Computed values

At the DFT-PBEsol level, Ag4CuAl5 in P-6m2 (uniaxial [0001] strain of -2.25%) shows a V/N of 15.6 Å³/atom.

According to DFT-PBEsol, HfSi2Ge3 in Cm has a V/N of 20.0 Å³/atom.

According to PET-OMat-S (machine-learned potential), HfTiB2 in P2_1/m ((001) in-plane biaxial strain of +0.5%) has a V/N of 12.0 Å³/atom.

According to PBE+U, IrFe7O12 in C2/m has a V/N of 10.7 Å³/atom.

According to GFN1-xTB (tight binding), SiGe in R-3m ((0001) in-plane biaxial strain of +2%) has a V/N of 23.7 Å³/atom.

According to DFT-PBEsol, MgZn3O4 in Cm (-1% uniaxial strain along [001]) has a V/N of 11.8 Å³/atom.

When GaP (F-43m) is measured, the volume is 20.24 Å³/atom (diffraction). According to PBE+D3, zincblende gallium phosphide has a V/N of 20.6 Å³/atom.

According to DFT-PBEsol, FeNiB2 in Amm2 has a V/N of 7.8 Å³/atom.

According to DFT-PBE, TaNb2AsP2 in Cm (uniaxial [100] strain of +1%) has a V/N of 16.6 Å³/atom.

According to SevenNet-l3i5 (machine-learned potential), CdGa2GeN4 in I-4 ((001) in-plane biaxial strain of +1.5%) has a V/N of 12.8 Å³/atom.

According to DFT-PBE, Co3NiSi8 in Pmmm (uniaxial [100] strain of +4.5%) has a V/N of 13.2 Å³/atom.

According to rVV10, GeSc2Te4 in R-3m has a V/N of 30.1 Å³/atom.

According to PET-MAD-S 1.6 (machine-learned potential), BaSrTi2O6 in P4/mmm (+0.8% uniaxial strain along [001]) has a V/N of 12.4 Å³/atom.

According to DFT (LDA), Ca2TaSnO6 in P4/mmm (P = 2.5 GPa) has a V/N of 12.5 Å³/atom.

At the DFT-r2SCAN level, ZrTiS4 in P2/c shows a V/N of 22.1 Å³/atom.

At the rVV10 level, Sn4C9Si3 in P3m1 ((0001) in-plane biaxial strain of +2.4%) shows a V/N of 13.9 Å³/atom.

According to PET-OMAD-S (machine-learned potential), Li2SnWO6 in P4/m (P = 5 GPa) has a V/N of 10.9 Å³/atom.

At the r²SCAN+rVV10 level, Hf2NbNiSi4 in Pm shows a V/N of 15.3 Å³/atom.

Experiment gives GeBi2Te4 (R-3m) a volume of 29.61 Å³/atom (diffraction). At the optB88-vdW level, GeBi2Te4 in R3m shows a V/N of 34.8 Å³/atom.

At the PET-OMAD-S (machine-learned potential) level, Ga5BN4Sb2 in P3m1 shows a V/N of 14.9 Å³/atom.

At the DFT-PBEsol level, Cd3Ga2O6 in R3m (+1.5% uniaxial strain along [11-20]) shows a V/N of 13.3 Å³/atom.

At the PET-OMAD-S (machine-learned potential) level, CuZr in Cm ((100) in-plane biaxial strain of -1%) shows a V/N of 16.8 Å³/atom.

Measurements on KNbO3 (Amm2) find a volume of 12.94 Å³/atom (diffraction). At the DFT (LDA) level, KNbO3 in Amm2 shows a V/N of 12.5 Å³/atom.

According to MACE-MPA-0 (machine-learned potential), CdZnTe2 in P3m1 has a V/N of 33.2 Å³/atom.